Computed values

MS1 predicts that Ba₃SrTa₂O₉ in P3̄m1, #164 has an average volume per atom of 15.9 A^3/atom. As measured, Ba3SrTa2O9 (P63/mmc) has a volume of 16.34 Å³/atom (diffraction). DFT-r2SCAN predicts that D022 NbPd₃ (at 2 GPa) has an average volume per atom of 15.2 A^3/atom. As measured, NbPd3 (I4/mmm) at ambient pressure has a volume of 15.01 Å³/atom (diffraction). DFT-r2SCAN gives In2ScBN4 in R3m an average volume per atom of 13.0 A^3/atom. rVV10 predicts that C₄Cl₃CoO₄Ge in R3, #146 (at 0.5 GPa) has an average volume per atom of 18.3 A^3/atom. DFT-r2SCAN gives SrAl₂O₄ in P2₁/m, #11 an average volume per atom of 11.1 A^3/atom. Experimentally, SrAl2O4 (P21) has a volume of 13.71 Å³/atom (diffraction). DFT-PBEsol gives LuNi₂Si₃ in I4/mmm, #139 an average volume per atom of 14.4 A^3/atom. DFT-PBEsol predicts that Y₄Ru₄Ga in C2/m, #12 has an average volume per atom of 20.6 A^3/atom. AM05 predicts that Nb in Fd-3m has an average volume per atom of 18.3 A^3/atom. Measurements on Nb (Im-3m) find a volume of 18.07 Å³/atom (diffraction). SOGGA predicts that Ag₅PO₄F₂ in Amm2, #38 has an average volume per atom of 13.3 A^3/atom. DFT (LDA) gives GaSb an average volume per atom of 28.2 A^3/atom. DFT-r2SCAN gives Cd₃SbCl₃ in Pm, #6 an average volume per atom of 33.8 A^3/atom. PET-OMat-S (machine-learned potential) gives HfNbCGe in P-3m1 (+2.4% biaxial strain in the (11-20) plane) an average volume per atom of 15.7 A^3/atom. PET-OMat-S (machine-learned potential) predicts that Ga₅N₂PSb₂ in R3m, #160 has an average volume per atom of 20.0 A^3/atom. DFT-PBEsol predicts that Y₄As₃Bi in Cmmm, #65 has an average volume per atom of 25.3 A^3/atom. DFT-PBEsol gives Be₃Zn₃S₄Te₂ in P3m1, #156 an average volume per atom of 19.3 A^3/atom. DFT-PBEsol gives BaCuO₆I in P3̄1m, #162 an average volume per atom of 15.3 A^3/atom. DFT-PBEsol gives Fe4CoNi3 in Fmm2 (remark: not the ground state) an average volume per atom of 10.5 A^3/atom. SevenNet-0 (machine-learned potential) predicts that BaScSnF in P4/nmm (remark: doubtful: it relaxed to a cell whose proportions differ from the given one's by over 8%) has an average volume per atom of 27.6 A^3/atom. DFT-r2SCAN gives Mg₂AlO₄ in I4/mmm, #139 an average volume per atom of 9.8 A^3/atom. PET-OMat-S (machine-learned potential) predicts that InNi₄Ga₃ in R3̄m, #166 (+1.5% uniaxial strain along [11-20]) has an average volume per atom of 13.3 A^3/atom. rev-vdW-DF2 gives Sc₂OIBr in C2/m, #12 an average volume per atom of 23.4 A^3/atom. r2SCAN+D4+SOC gives Rb₂SrCdBi₂ in P4̄m2, #115 an average volume per atom of 40.6 A^3/atom. DFT-HSE06 gives BaAg2 in P6/mmm an average volume per atom of 30.6 A^3/atom. As measured, BaAg2 (Imma) has a volume of 27.99 Å³/atom (293 K, diffraction). DFT-PBEsol predicts that LaCoGe in P4/nmm, #129 (-0.75% biaxial strain in the (001) plane) has an average volume per atom of 19.7 A^3/atom. When unstrained LaCoGe (P4/nmm) is measured, the volume is 20.60 Å³/atom (diffraction). PET-MAD-S 1.6+D3(BJ) (machine-learned potential) predicts that CuBC4N4 in P-43m has an average volume per atom of 15.5 A^3/atom. DFT-r2SCAN gives SrCoPdO₆ in P312, #149 an average volume per atom of 13.1 A^3/atom. WC gives Si an average volume per atom of 20.1 A^3/atom. Measurements on Si (Fd-3m) find a volume of 20.02 Å³/atom (298 K, diffraction). PET-OMAD-S+D3(BJ) (machine-learned potential) predicts that ScGa₂AlN₄ in Pm, #6 (at 6 GPa) has an average volume per atom of 11.2 A^3/atom. SevenNet-l3i5 (machine-learned potential) gives Mg₂STe in R3m, #160 an average volume per atom of 28.4 A^3/atom. HSE06+D3 predicts that Sn2TiS2Se4 in P3m1 has an average volume per atom of 24.2 A^3/atom. DFT-PBEsol gives NiZnAs in Pmn2₁, #31 an average volume per atom of 14.3 A^3/atom. PET-OMat-S (machine-learned potential) gives Ti₃VCrN₅ in R3m, #160 (+2% biaxial strain in the (0001) plane) an average volume per atom of 9.5 A^3/atom.